Simulation summary

Ti2NbVO8 (P2/m), +1% biaxial strain in the (001) plane / HSE06 / maximum atom-resolved spin moment: 1.819 μB
MoCo2Pt (I4/mmm, tetragonal) / EAM (force field) (remark: doubtful) / mean atomic volume: 13.1 Å³ per atom
Ti2Mo5Co (Pmmm, orthorhombic) / HSEsol / near-Fermi-level density of states (DOS, window half-width ≈ 0.2 eV): 0.547 states/eV per atom / spin polarization around the Fermi energy: 19.56 % / maximum atom-resolved spin moment: 1.788 μB
Ti2Ir3CuSi4 (P-4m2, tetragonal) / r2SCAN / mean atomic volume: 14.7 Å³ per atom
LaRu2Zn2C (P4/mmm, tetragonal) / mBEEF / E_f: -0.31 eV/atom
Ag6Ge2O7 (P21, monoclinic), +1% uniaxial strain along [001] / HSE06 / mean atomic volume: 15.1 Å³ per atom [observed: unstrained Ag6Ge2O7 (P21): volume 14.50 Å³/atom (diffraction)]
Pb6MoW3O18 (R3, rhombohedral) / PBEsol / electron effective mass: 1.16 mₑ
As3N5 (C2/c, monoclinic), at 15 GPa / r2SCAN / cell parameter a: 9.326 Å / lattice constant b: 5.180 Å / cell length c: 8.888 Å / ρ: 5.196 g/cm3 / mean nearest-neighbor separation: 1.735 Å / shortest bond length from As to its first coordination sphere: 1.645 Å